Computed values

crystal  symmetry  lab value  theory  result
Zn$_2$SnS$_4$  I$\bar{4}$2m  -  the RPA on formation and cohesion (on r²SCAN's orbitals)  atomisation energy per atom within the random phase approximation (RPA) 3.13 eV/atom
Tl$_6$TeO$_{12}$  R$\bar{3}$  volume = 13.32 Å³/atom (diffraction)  r2SCAN  volume 13.6 Å³ per atom